Calculated properties

Within r2SCAN shifted to the HSE06 gap, cubic PuNdRb2O6 (Fm-3m) (remark: 4f levels left out) is found to have a refractive index in the long-wavelength limit of 2.13, an ion-clamped dielectric constant of 4.55, an index of refraction at 589 nm of 2.26, a Vd of 10, an E_onset (direct absorption, α = 1/μm) of 3.25 eV and a calculated absorption onset relative to the band gap of 0.02 eV. Within r²SCAN, cubic Au7Ag (Fm-3m) is found to have an average Bader charge of Ag of 0.30 e and an average Bader charge of Au of -0.04 e. Within r²SCAN, orthorhombic PdNb4 (Fmmm) is found to have a modulus of elasticity in shear of 49.9 GPa, an elastic modulus of 137 GPa, a transverse contraction ratio of 0.38, a calculated density of 9.19 g/cm³, a bulk modulus (K) of 183 GPa and an elastic anisotropy index Aᵁ of 0.12. BiMnO(PO4) (P-1) was studied in r2SCAN+U, where its atomic volume equals 13.2 Å³ per atom. In experiments on BiMnO(PO4) (P21/c), the volume is 13.35 Å³/atom (diffraction). Within r2SCAN + SOC, triclinic C9H14N2O2S (P-1) is found to have a SOC-corrected r2SCAN band gap of 2.82 eV. Within r²SCAN, rhombohedral Sn2Ag2Mg2Ba (R-3m) is found to have a 400–700 nm absorption cross section per volume of a sphere in water in the small-particle limit of 11 μm²/μm³ and a 700–1350 nm absorption cross section per volume of a sphere in water in the small-particle limit of 5.1 μm²/μm³. Within r²SCAN, tetragonal Ga3Au5Ba2 (P-4m2) is found to have a Fermi-level density of states of 0.33 per eV per atom. Within r²SCAN, cubic Al2Ir3La5 (I213) is found to have a total spin magnetic moment with spin-orbit coupling of 0.76 μB per formula unit. Within r2SCAN+U, trigonal GaFeCu2O4 (P-3m1) is found to have a largest on-site spin moment (sphere-integrated) of 3.98 μB. Within r²SCAN, tetragonal GaFe2Ti3 (P4/mmm) is found to have a total magnetic moment per atom of 0.00 μB/atom. Within r²SCAN, IrP2 (P21/c) is found to have an electron effective mass of 0.88 mₑ. Within r2SCAN+U+rVV10 shifted to the HSE06 gap, monoclinic VCrCs2Br6 (C2/m) is found to have a refractive index n at 20° from [100] (λ = 589 nm) of 1.83, a principal refractive index at 589 nm (13° from b) of 1.85 and a refractive index at 589 nm at 17° to the c axis of 1.88.